Computed values

Within PBE, La2Pt2In [P4/mbm] is found to have a calculated band gap of 0.00 eV. Within r²SCAN, SrTh$_{2}$O$_{4}$(O$_{2}$) [P6$_{3}$/mmc] (remark: without LO-TO splitting) is found to have a highest Γ-point phonon frequency of 877 1/cm. Co3S4 [Fd-3m] was studied in r²SCAN, where its calculated band gap equals 0.48 eV. double perovskite LiSr$_{2}$ReO$_{6}$ [I4/m] was studied in HSE06, where its HSE06 band gap equals 3.29 eV. 2H-copper aluminum oxide [P6$_{3}$/mmc] was studied in r²SCAN, where its magnetic moment per atom equals 0.00 μ_B/atom. Within HSE06, strontium carbonate [P2$_{1}$3] is found to have a calculated lowest direct bandgap of 6.48 eV. Within HSE06, silver bromide [P3m1] is found to have a V/N of 30.3 A^3/atom. When AgBr (Fm-3m) is measured, the volume is 24.04 Å³/atom (diffraction). YIrH$_{6}$ [R-3m] was studied in r²SCAN, where its volumetric mass density equals 7.13 g/cm^3, its decomposition energy ΔE$_{d}$ (compound minus competing phases) equals -43 meV atom⁻¹ and its E$_{coh}$ per atom equals 3.68 eV per atom. TlCdSbTe$_{3}$ [Cc] was studied in r2SCAN+rVV10, where its volumetric mass density equals 6.97 g/cm^3, its decomposition energy ΔE$_{d}$ (compound minus competing phases) equals 32 meV atom⁻¹ and its E$_{coh}$ per atom equals 2.63 eV per atom. La$_{2}$CuBr [R-3m] was studied in r²SCAN, where its shear modulus equals 12 GPa and its Young's modulus E equals 31 GPa. Rb$_{2}$AgBi [Cmcm] was studied in HSE06, where its calculated band gap equals 1.32 eV. Within r²SCAN, KMgN [Cmce] is found to have a formation energy per atom of -0.29 eV per atom. Within HSEsol, BaZnSi$_{2}$Te$_{6}$ [P1] is found to have a V/N of 32.2 A^3/atom. Within PBE force theorem, MnBe2 [P63/mmc] (transition: Néel) is found to have a Curie–Weiss temperature from the magnetic force theorem of -242 K. Sc$_{2}$Ir$_{5}$AlB$_{2}$ [P4/mbm] was studied in PBE, where its V/N equals 13.5 A^3/atom. HgF$_{3}$ [Ibam] was studied in r2SCAN+U, where its V/N equals 19.5 A^3/atom. Within r²SCAN, Mn$_{6}$Si$_{5}$ [Ibam] is found to have a highest magnetic moment on any atom of 3.30 μ_B, a magnetisation μ$_{0M}$ of 1.29 T, a magnitude of the spin polarisation P at the Fermi energy of 18 % and a ferromagnetic stabilization energy relative to the lowest competing magnetic order of 15 meV per magnetic atom. Within r²SCAN, Cu$_{2}$FeGeTe$_{4}$ [I-42m] is found to have a formation energy per atom of -0.10 eV per atom. Within PBE, Na$_{2}$PtC$_{2}$ [P-3m1] is found to have a volumetric mass density of 4.68 g/cm^3, a decomposition energy ΔE$_{d}$ (compound minus competing phases) of 47 meV atom⁻¹ and an E$_{coh}$ per atom of 4.75 eV per atom. Within r2SCAN+rVV10, K$_{2}$CuCrF$_{6}$ [Fm-3m] is found to have a V/N of 13.3 A^3/atom. Within r²SCAN, K$_{4}$MgP$_{2}$ [R-3m] is found to have a volumetric mass density of 1.58 g/cm^3, a decomposition energy ΔE$_{d}$ (compound minus competing phases) of 78 meV atom⁻¹ and an E$_{coh}$ per atom of 2.18 eV per atom. Lu2YHfN4 [P4/mmm] was studied in r²SCAN, where its bulk modulus B equals 202 GPa. BaRu$_{2}$O$_{5}$Cl$_{2}$ [C2] was studied in r²SCAN, where its V/N equals 17.4 A^3/atom. Within r²SCAN, PdAu [I4$_{1}$/amd] is found to have a magnetic moment per atom of 0.00 μ_B/atom. NaBC [P6$_{3}$/mmc] was studied in HSE06, where its calculated band gap equals 1.81 eV. Within PBE+D3, P$_{3}$N$_{3}$Br$_{10}$ [Cm] is found to have a magnetic moment per atom of 0.00 μ_B/atom. Within HSE06, Hf$_{4}$TaNb$_{3}$O$_{18}$ [P1] is found to have a calculated lowest direct bandgap of 4.41 eV. Within r²SCAN, Hf$_{3}$Fe$_{2}$Ni$_{2}$Si$_{4}$ [Imm2] is found to have a volumetric mass density of 9.40 g/cm^3, an E$_{coh}$ per atom of 5.84 eV per atom and an electronic density of states at the Fermi level N(E$_{F}$) of 0.353 per eV per atom. Within r²SCAN, K$_{7}$Ni$_{4}$S$_{2}$Cl$_{6}$ [Cmmm] (remark: the magnetic order is undecided) is found to have a magnetic moment per atom of 0.11 μ_B/atom. Within r2SCAN+rVV10, Ba$_{2}$AuBi [I4/mmm] is found to have a magnetic moment per atom of 0.00 μ_B/atom. Within HSE06+D3, Cs$_{5}$(O$_{2}$)F$_{5}$ [C2/m] is found to have a calculated band gap of 3.69 eV. ZrCuAl [Imma] was studied in PBEsol, where its formation energy per atom equals -0.41 eV per atom.